Simulation summary

crystal	symmetry	case	functional	remark	result	lab value
tungsten molybdenum oxide (WMoO4)	P-6m2, #187	-	PBE+D3(BJ)	-	calculated band gap 0.43 eV	-
CdSnO3	R32	-	r2SCAN+D3(BJ)	-	conduction-band effective mass 0.18 m_e	-
FeNi3B2	Fmm2	-	AM05	not the ground state	magnetization M 0.30 μ_B/atom	-
wurtzite BP	-	-	MS2	-	bulk modulus K 176 GPa	BP (F-43m): bulk modulus 172 GPa
ZrNF	F-43m	-	GW (G0W0@PBE)	-	calculated band gap 4.48 eV	-
CdGeSe2	I4/mcm, #140	-	DFT-LDA	doubtful: it relaxed to a cell whose proportions differ from the given one's by over 8%; without LO-TO splitting	highest Γ-point phonon frequency 236 cm-1	-
cubic perovskite KMgF3	Pm-3m	+3.6% biaxial strain in the (001) plane	PBEsol+D3(BJ)	without LO-TO splitting	highest Γ-point phonon frequency 554 cm-1	KMgF3 (Pm-3m): highest zone-centre phonon 457 cm⁻¹ (at room temperature, by far-infrared reflectivity, on a single crystal)
Zr2CN	P4/mmm, #123	P4/mmm atomic arrangement with 67% mixed pairs	DFT (PBEsol)	-	mean density of states in a window of roughly ±0.4 eV centred on EF 0.253 states/eV per atom	-
mercury zinc selenide (HgZnSe2)	P3m1, #156	-	PBE+D3(BJ)	doubtful: it includes the strain energy of another functional's geometry	heat of formation -0.38 eV per atom	-
Sb	Pm-3m, #221	P = 2 GPa	PBE+D3(BJ)	-	avg. Fermi velocity vF 16.37 10⁵ m/s	-
Ti2CrPt	Fm-3m	-	DFT (PBEsol)	-	νH 0.333; isotropic aggregate VP 5.542 km s⁻¹; polycrystalline shear wave velocity 2.772 km s⁻¹; elastic-constant Debye temperature TD 382.6 K	-
gadolinium manganese germanide (GdMn2Ge2)	I4/mmm, #139	-	DFT (r2SCAN)	-	mean density of states in a window of roughly ±0.2 eV centred on EF 0.573 states/eV per atom; spin polarisation near the Fermi level -18.88 %; maximum site-projected spin moment 6.844 Bohr magnetons	ordered moment 7 μB (polycrystal, for Gd, 5 K, hot-neutron powder diffraction)
tungsten molybdenum nitride (WMoN2)	P63/mmc, #194	-	LAK	-	mean density of states in a window of roughly ±0.2 eV centred on EF 0.322 states/eV per atom	-
Na2Li2OS	R3m, #160	-	PBE+D3	doubtful	directional harmonic mean hole mass ⟨1/mh*⟩⁻¹ 0.897 m_e	-
tin cadmium oxide (Sn5CdO6)	Cm, #8	-	hybrid DFT (HSE06)	-	calculated lowest direct band-gap energy E_dir 1.436 eV	-
tin antimonide (SnSb)	Pm-3m, #221	lattice parameters set to BiSb values	DFT (r2SCAN)	-	average nearest-neighbor distance 3.362 angstrom; average nearest-neighbor distance at the 8-coordinate Sn site 3.362 angstrom	-